Calculated properties

formula & space group & system & lab value & theory & remark & result \\
\hline
NbWReS$_6$ & - & sheet & - & DFT-r2SCAN & doubtful & average electron effective mass 0.87 m_e \\
LaYSc$_2$O$_6$ & I$\bar{4}$2m & - & - & MACE-MPA-0 (machine-learned potential) & without LO-TO splitting & highest Γ-point phonon frequency 746 cm^-1 \\
V$_6$SnGe & P$\bar{6}$m2 & - & - & optB86b-vdW & doubtful: it includes the strain energy of another functional's geometry & formation energy per atom -0.10 eV/atom \\
GdMn$_4$P$_{12}$ & Im$\bar{3}$ & - & - & PBE+U & - & cell volume per atom 14.7 A^3/atom \\
rock-salt HgS & Fm-3m & - & HgS (phase not stated): Debye temperature = 152 K (calorimetric, extrapolated to 0 K) & PET-OMat-S (machine-learned potential) & - & θ$_D$ from elastic constants 187.0 K \\
Ba2HfZrO6 & Fm-3m & +1.5% uniaxial strain along [110] & - & DFT-PBE & - & cell volume per atom 15.1 A^3/atom \\
TaZrS$_3$Te & P3m1 & at 0.5 GPa & - & DFT-PBE & - & electronic density of states near the Fermi level (within about 0.2 eV) 0.553 states/eV per atom \\
HfZr$_6$RuN$_8$ & P2/m & - & - & DFT-r2SCAN & - & cell volume per atom 11.7 A^3/atom \\
diniobium pentoxide & Cmmm & - & Nb2O5 (C2/c): volume = 11.91 Å³/atom (diffraction) & PET-OMAD-S (machine-learned potential) & - & cell volume per atom 13.8 A^3/atom \\
Hf$_2$Pt$_2$Se$_3$S$_5$ & - & sheet, in-plane strain: +3%, biaxial & - & HSE06@PBE & - & computed E$_g$^dir 2.200 eV \\
HfZrS$_4$ & - & sheet, in-plane strain: +1%, biaxial & - & PET-MAD-S 1.6 (machine-learned potential) & - & total energy per atom referenced to zero strain 2.137 meV atom⁻¹; mean in-plane 2D stress (positive = tensile) 0.860 N/m \\
alpha-nickel sulphide & - & - & volume = 13.60 Å³/atom (diffraction) & DFT-r2SCAN & - & cell volume per atom 13.2 A^3/atom \\
ScBN$_2$ & P3m1 & constrained to the AlBN$_2$ lattice & - & GW (G0W0@PBEsol) & - & computed E$_g$^dir 3.204 eV \\
ScAlN$_2$ & P3m1 & - & - & DFT-r2SCAN & - & cell volume per atom 12.3 A^3/atom \\
ZrHfO$_4$ & P$\bar{4}$m2 & +2% equibiaxial strain in (001) & - & DFT-PBE & without LO-TO splitting & highest Γ-point phonon frequency 613 cm^-1 \\
antiperovskite La$_3$InN & - & -2% equibiaxial strain in (001) & - & optB88-vdW & - & electronic density of states near the Fermi level (within about 0.2 eV) 0.480 states/eV per atom; total energy per atom referenced to zero strain 10.49 meV atom⁻¹; mean in-plane stress (negative in compression) -3.216 GPa \\